First-principles data

Formula & Space group & Theory & Result & measured \\
\hline
NaK$_2$B$_3$O$_6$ & C2/c & r2SCAN & net magnetic moment μ 0.00 μB/atom & - \\
CaLiAs & Pnma & r2SCAN & volumetric mass density 3.30 g cm⁻³; E$_{compound}$ − E$_{competing}$ phases -81 meV atom⁻¹; cohesive energy (E$_{coh}$) 3.41 eV atom⁻¹ & - \\
TaCdPbSb & P4/nmm & r2SCAN & volume 23.9 Å³/atom & - \\
PtRhLiGe & F$\bar{4}$3m & r2SCAN & net magnetic moment μ 0.00 μB/atom & - \\
PtSrAs & P6$_3$/mmc & phonons alone in PBEsol, at 300 K & electron mean free path λ (300 K) 3.0 nm & - \\
Co$_9$Y$_2$Li$_3$O$_{18}$ & C2/m & r2SCAN & net magnetic moment μ 0.00 μB/atom & - \\
SnCrNaS$_4$ & Pm & r2SCAN & ΔH$_f$ -0.95 eV atom⁻¹ & - \\
BiMnCs & P4/nmm & r2SCAN+rVV10 & volumetric mass density 6.25 g cm⁻³; E$_{compound}$ − E$_{competing}$ phases -35 meV atom⁻¹; cohesive energy (E$_{coh}$) 2.66 eV atom⁻¹ & - \\
Zn$_{17}$Y$_2$ & R$\bar{3}$m & a learned potential, quasi-harmonic to first order, on a structure that the potential relaxed and DFT didn't & orientationally averaged coefficient of linear thermal expansion α at room temperature from a machine-learned interatomic potential 19.4 10⁻⁶/K; Grüneisen parameter γ at room temperature (MLIP) 1.96; (∂P/∂T)_V at room temperature from a machine-learned interatomic potential 4.92 MPa/K; linear thermal expansion coefficient along the a axis at room temperature from a machine-learning potential 20.2 10⁻⁶/K; coefficient of thermal expansion in the b direction at room temperature calculated with a machine learning interatomic potential 20.2 10⁻⁶/K; thermal expansion coefficient along the c axis at room temperature from a machine-learned potential 18.0 10⁻⁶/K & - \\
NaCa2AgSb2 & Pmn21 & HSE06 & ΔH$_f$ -0.83 eV atom⁻¹ & - \\
Zn$_4$O$_7$B$_2$ & P1 & r2SCAN & ΔH$_f$ -1.96 eV atom⁻¹ & - \\
Ga6PbSi4 & R-3c & r2SCAN & volume 19.0 Å³/atom & - \\
Li2ZrF6 & P-31m & r2SCAN+rVV10 & frequency of the lowest-lying optical mode 162 cm^-1; highest Γ-point phonon frequency including LO–TO splitting 643 cm^-1; frequency ω for in-phase motion of lithium and its periodic copies 383 cm^-1 & - \\
Al$_2$Sc & I4$_1$/amd & LDA & ΔH$_f$ -0.47 eV atom⁻¹ & Al2Sc (Fd-3m): formation enthalpy -141.6 kJ/mol (reaction calorimetry) \\
Zn$_2$LaP$_2$ & P$\bar{3}$m1 & phonons alone in r2SCAN, at 300 K & electron mean free path λ at room temperature (r2SCAN) 3.7 nm & - \\
Cd2At2IO9(IO3) & P21 & r2SCAN+rVV10 & volumetric mass density 6.64 g cm⁻³; E$_{compound}$ − E$_{competing}$ phases 12 meV atom⁻¹ & - \\
PbPdSb & P2$_1$3 & r2SCAN & volume 24.7 Å³/atom & - \\
α-FeNaO$_2$ & R$\bar{3}$m & r2SCAN+U & calculated smallest direct band-gap energy E$_g$,dir 2.07 eV & - \\
Sr$_4$GeP$_4$ & P$\bar{4}$3n & HSE06 & calculated bandgap 1.74 eV & - \\
CdNa$_4$As$_2$ & R$\bar{3}$m & r2SCAN+rVV10 & volume 27.8 Å³/atom & - \\
YSbBr$_6$ & C2 & HSE06+D3 & volume 33.0 Å³/atom & - \\
CdPbCl$_4$ & I4$_1$/a & r2SCAN+rVV10 & volumetric mass density 4.79 g cm⁻³; E$_{compound}$ − E$_{competing}$ phases 35 meV atom⁻¹; cohesive energy (E$_{coh}$) 3.03 eV atom⁻¹ & - \\
MgNiSn & F-43m & r2SCAN & volume-normalized absorption cross-section of a small spherical particle in water, averaged over λ = 700–1350 nm 5.1 μm² per μm³; volume-normalized absorption cross-section of a small spherical particle in water, averaged over λ = 400–700 nm 27.3 μm² per μm³ & - \\
RhBa$_2$H$_4$ & I4/mmm & LDA & net magnetic moment μ 0.00 μB/atom & - \\
ThSiS & I4/mmm & r2SCAN+rVV10 & volume 21.7 Å³/atom & - \\
Li8GeO6 & P63cm & r2SCAN & volume 9.2 Å³/atom & volume 9.37 Å³/atom (diffraction) \\
beta-PbF$_2$ & - & HSE06 & ΔH$_f$ -2.40 eV atom⁻¹ & formation enthalpy -2.3354 eV/atom (beta, 298.15 K) \\
NbGaCl$_7$ & Immm & r2SCAN+D4 & net magnetic moment μ 0.00 μB/atom & - \\
ZrNI & P2$_1$/c & r2SCAN & electronic dielectric constant 5.85 & - \\
HfZrCu & Ima2 & r2SCAN & E$_{compound}$ − E$_{competing}$ phases 47 meV atom⁻¹; D(E$_F$) 1.23 per eV per atom & - \\
YLiRb$_2$Cl$_6$ & Fm$\bar{3}$m & time-dependent LDA & energy loss at the strongest EEL peak by time-dependent density functional theory 21.8 eV & - \\
MnCuTlS2 & I-4m2, #119 & r2SCAN & m*$_{DOS}$,e 0.40 mₑ; smallest principal value of the conduction-band effective mass tensor 0.31 mₑ; heaviest principal electron mass 0.82 mₑ; interband spacing to the next-higher band at the electron band edge 0.26 eV; hole DOS mass 3.82 mₑ; effective hole mass m$_h$* along the direction of smallest mass 1.14 mₑ & - \\